Simulation summary

DD-RSH-CAM gives ordered In0.5Ga0.5N (I-42d) a theoretical energy band gap of 1.26 eV. Measurements on In0.5Ga0.5N (alloy, wurtzite, P63mc) find a band gap of 1.75 eV (film, 295 K, optical absorption).